Crystal, Symmetry, Theory, Average volume per atom [Å3/atom], experiment
hafnium germanate, "P-4m2, no. 115", PET-OMat-S (machine-learned potential), 10.9, HfGeO4 (I41/a): volume = 10.34 Å³/atom (diffraction)